formula  space group  case  experiment  method  remark  result
MgZn3O4  Cmc21  -  -  DFT-PBEsol  -  effective mass of electrons 0.21 m_0
Sn4Ge2HfSiO16  Fmmm  -  -  DFT-PBEsol  doubtful: it includes the strain energy of another functional's geometry  enthalpy of formation -2.02 eV per atom
gallium niobate (GaNbO4)  I-4m2  (100) face, 5.7 Å film  -  HSE06@PBE  -  valence band maximum below the vacuum level 7.72 eV
Mg3Cd2Be2ZnS8  P2  -  -  DFT-PBEsol  -  enthalpy of formation -1.02 eV per atom
W2As2IBr  Pm  -  -  r²SCAN+D3(BJ)  -  density ρ 8.997 g/cc; mean nearest-neighbor separation 2.599 Å; lattice parameter a 6.226 Å; b lattice parameter 3.364 Å; unit-cell parameter c 12.77 Å; lattice angle β of the conventional cell 91.63 deg
MnFe2Co  P4mm  (110) face, 4.0 Å film  -  DFT-r2SCAN  -  magnetization M 2.92 Bohr magnetons per atom
WSiC2  R3m  -  -  DFT-PBEsol  -  V/N 11.5 Å³ per atom
SnSiS2Se2  P1  -  -  DFT-PBEsol  doubtful  hole effective mass mh* harmonically averaged over directions 0.650 m_0
Fe3CoIr3In  Pmmm  -  -  DFT-PBEsol  -  mean Co–neighbor distance (8 nearest neighbors) 2.579 Å
LiZnPTeSe3  P1  -  -  DFT-PBEsol  -  enthalpy of formation -0.40 eV per atom
chromium tantalate (CrTaO4)  I4_1md  (110) face, 9.3 Å film  -  DFT-PBEsol  -  surface formation energy 1.33 J/m^2
fluorite cadmium fluoride  -  (110) face, 3.8 Å film  -  DFT-PBEsol  -  surface formation energy 0.48 J/m^2
Ag2In3  P-3m1  -  -  MACE-MPA-0 (machine-learned potential)  -  elastic stiffness coefficient c44 8.75 GPa
Fe3Ni2  -  thin film exposing the (0001) face, about 8 Å thick ({111} on the underlying cubic axes), with Ru for the outermost Fe  -  DFT-PBEsol  -  work function φ 3.68 eV
MnFe3  P-6m2  (11-20) face, 4.9 Å film  -  PW91  doubtful: the cells may differ in a second way, such as a distortion that only some of them made, so their differences needn't come from the stated change  near-Fermi-level density of states (DOS, window half-width ≈ 0.2 eV) 1.905 states/eV per atom
MoSSe  -  nanosheet  -  rev-vdW-DF2  -  valence band maximum below the vacuum level 5.84 eV
GaAlO3  R-3  -  GaAlO3 (alloy, R-3c): band gap 6.45 eV (film, XPS energy-loss onset)  HSE06@PBE  -  calculated electronic band gap 5.47 eV
Al3PAs2  I-4m2  -  -  DFT-PBEsol  without LO-TO splitting  highest phonon wavenumber at q = 0 (without LO–TO splitting) 424 cm-1
MgHgI4  P2_1/m  nanosheet, 2 layers  -  PBE+D3(BJ)  -  conduction band minimum below the vacuum level 4.38 eV
CoCu2  I4/mmm  (001) face, 5.5 Å film  -  MEAM (force field)  -  surface formation energy 1.40 J/m^2
Cd2HgSeTe2  P3m1  (11-20) face, 6.7 Å film  -  DFT-PBEsol  -  valence band maximum below the vacuum level 5.22 eV
4H-Ag  P63/mmc  -  -  PBE+D3(BJ)  -  near-Fermi-level density of states (DOS, window half-width ≈ 0.2 eV) 0.272 states/eV per atom; mean Fermi velocity ⟨vF⟩ 13.64 10⁵ m/s
La4N3H3  P2/m  (100) surface, 18.0 Å film  -  DFT-PBE  -  conduction band minimum below the vacuum level 2.14 eV
SnSi5  P3m1  (11-20) face, 6.0 Å film, hydrogen-capped  -  DFT-r2SCAN  -  valence band maximum below the vacuum level 4.98 eV
ZrTiN2  P4/mmm  neutral missing nitrogen atom (VN) (next to 2 Ti and 4 Zr), 32-atom cell, from the pure elements  -  PET-OMat-S (machine-learned potential)  -  defect formation enthalpy ΔHf 3.28 eV
aluminum antimonide (AlSb)  -  -  a = 6.136 Å (zincblende, 298 K)  DFT (LDA)  -  lattice parameter a 6.130 Å
InScZnO4  R3m  neutral missing zinc atom (VZn), 49-atom cell  -  r²SCAN+D3(BJ)  -  total spin magnetic moment of the cell 2 μ_B; largest on-site spin moment 0.338 μ_B
Zn4SeS2Te  Amm2  -  -  DFT-PBEsol  -  mean S–neighbor distance (4 nearest neighbors) 2.360 Å
hafnia (HfO2)  -  thin film exposing the (001) face, about 13 Å thick, with S for the outermost O  -  DFT-PBE  -  valence band maximum below the vacuum level 6.86 eV
Zr2IrAuSn2  R3m  -  -  DFT-r2SCAN  -  calculated smallest direct gap 1.635 eV
In3As2Sb  P3m1  (11-20) surface, 4.4 Å film  -  DFT-PBEsol  -  conduction band minimum below the vacuum level 3.68 eV
Si2CGe  R3m  neutral missing silicon atom (VSi) (4-fold site), 28-atom cell, from the pure elements  -  RPBE  doubtful: it includes the strain energy of another functional's geometry  defect formation enthalpy ΔHf -3.33 eV